Calculated properties

Task: estimate the PET-OMat-S (machine-learned potential) result for Zr₄Si₂CN (P3̄m1) (on the lattice of Ti4Si2CN) (remark: without LO-TO splitting).
Answer: highest phonon wavenumber at q = 0 (without LO–TO splitting) 723 cm⁻¹

Q: What does r2SCAN+D3(BJ) give for TaF₄ (I4/mmm) (-2% biaxial strain in the (001) plane)?
A: The (001) out-of-plane strain is -0.501 %.

Q: What does HISS give for Al₂ZnSe₄ (P4̄2m) (+1.5% uniaxial strain along [110])?
A: The computed energy band gap is 3.48 eV.
In the lab, unstrained Al2ZnSe4 (I-4) shows a band gap of 3.52 eV (13 K, optical energy gap).

Q: What does HSE06 hybrid DFT give for CuNiMo (P6̄m2)?
A: The stiffness matrix element C13 is 110.2 GPa, the stiffness matrix element C33 is 527.8 GPa, the stiffness matrix element C44 is 70.01 GPa, the Poisson's ratio (Voigt–Reuss–Hill average) is 0.305, the polycrystalline longitudinal sound velocity is 6.122 km/s and the polycrystalline shear wave velocity is 3.240 km/s.

Task: estimate the DFT (PBEsol) result for InY₂CaC (P4/mmm).
Answer: bulk resistivity at room temperature 144.7 μΩ·cm

Task: estimate the r2SCAN meta-GGA result for Sr₆SiGeO₂ (Imm2).
Answer: formation energy per atom -1.55 eV atom⁻¹

Q: What does r2SCAN-L give for AgGeBi (P3m1) (remark: doubtful: the cell's symmetry or starting geometry may have kept it from a lower structure)?
A: The volume is 24.1 A^3/atom.

Q: What does HSE06 hybrid DFT give for CsNaZnS2 (I-4m2)?
A: The volume is 26.2 A^3/atom.

Q: What does BEEF-vdW give for SnIn₂GeTe₆ (P31m)?
A: The volume is 36.4 A^3/atom.

Q: What does HSE06 hybrid DFT give for Ag2GaBS4 (I-4)?
A: The computed energy band gap is 2.79 eV.

Task: estimate the PET-MAD-S 1.6 (machine-learned potential) result for K2AuAs (Cmcm).
Answer: volume 29.4 A^3/atom

Q: What does DFT (PBEsol) give for ScNi (Pm-3m)?
A: The formation energy per atom is -0.51 eV atom⁻¹.
As measured, ScNi (Pm-3m) has a formation enthalpy of -89.3 kJ/mol, or -0.463 eV per atom (give or take 0.024, by direct synthesis calorimetry).

Q: What does HSE06 hybrid DFT give for WZn₃N₄ (I4̄2m) (-2% biaxial strain in the (100) plane)?
A: The computed Eg (direct) is 3.443 eV.

Q: What does DFT-LDA give for hexagonal BN (+3.6% shear strain between [11-20] and [0001])?
A: The lowest zone-center optical phonon frequency (negative if imaginary) is 50.34 cm⁻¹.

Task: estimate the DFT (PBEsol) result for Au3Cu (P4/mmm).
Answer: volume 15.6 A^3/atom
As measured, Au3Cu (Pm-3m) has a volume of 15.58 Å³/atom (diffraction).

Task: estimate the AM05 result for Hf₃MgN₄ (Pm3̄m).
Answer: formation energy per atom -1.71 eV atom⁻¹